Computed values

Compound; Space group; Case; Functional; Remark; Result; experiment
orthorhombic SnS; Pnma, No. 62; -; HSEsol; -; calculated band gap 1.31 eV; band gap 1.07 eV (orthorhombic, ceramic)
AlIn2As2Sb; Cm, No. 8; -; HSE06; -; calculated smallest direct gap 0.779 eV; -
TiVRu2; P4/mmm; -; PBEsol; -; volume 13.6 Å³ per atom; -
YAsV2O8; I-4m2, No. 119; -; PBEsol; -; energy of formation -2.38 eV per atom; -
Sc3NiAl5; P-62m; -; SevenNet-0 (machine-learned potential); -; "shear modulus (Hill average) 35.30 GPa; Young's modulus (Hill average) 93.89 GPa; elastic constant C11 137.6 GPa; elastic constant C12 74.50 GPa; elastic constant C13 71.26 GPa; elastic constant C33 120.7 GPa"; -
NiCuHf2; Amm2, No. 38; -; PBEsol; -; "density of states within about 0.2 eV of the Fermi level 0.979 states/eV per atom; mean Fermi velocity 2.237 10⁵ m/s; Drude plasma energy (mean over directions) 2.873 eV; resistivity times mean free path, ρλ (mean over directions) 16.20 10⁻¹⁶ Ω m²"; -
Mn6Al2GaSi3; Immm; -; HSE06; doubtful: it relaxed to a cell whose proportions differ from the given one's by over 8%; energy of formation -0.02 eV per atom; -
SrN3I; P2_1/m, No. 11; -; vdW-DF-cx; -; energy of formation -1.05 eV per atom; -
CoTeI; Pmmn; +1.6% uniaxial strain along [100]; OFR2; -; density of states within about 0.2 eV of the Fermi level 0.401 states/eV per atom; -
SnCdO3; P2_1/m, No. 11; under uniaxial strain of -0.75% in the [010] direction; PBEsol; -; lowest optical phonon at the zone centre (negative if imaginary) 51.35 cm⁻¹; -
AlZn3; C2/m, No. 12; under biaxial strain of -2% in the (010) plane; r2SCAN; without LO-TO splitting; top optical phonon 312 cm⁻¹; -
LaCaAsTe; R3m, No. 160; -; r2SCAN; -; "lattice constant a 4.448 Å; lattice constant c 21.89 Å; density 5.069 g/cm³; mean distance to the nearest neighbour 3.079 Å"; -